First-principles data

Calculations on C14H16Cl2N2O6 in P-1 (+1.2% equibiaxial strain in (100)) with r²SCAN+D4 yield a volume of 9.6 Å³/atom. When unstrained C14H16Cl2N2O6 (P-1) is measured, the volume is 9.91 Å³/atom (180 K, diffraction).
Calculations on MgCdHg2Te4 in P3m1 with MACE-MPA-0 (machine-learned potential) yield an energy of formation of -0.44 eV/atom.